First-principles data

When vacancy-ordered double perovskite Rb2HfBr6 in Fm-3m is calculated with r²SCAN+rVV10, the average volume per atom is 33 Å^3/atom. We ran r²SCAN+rVV10 on ZrCs2Cl6 in Fm-3m and found that its average volume per atom is 30 Å^3/atom. Experimentally, it has a volume of 31.31 Å³/atom (diffraction).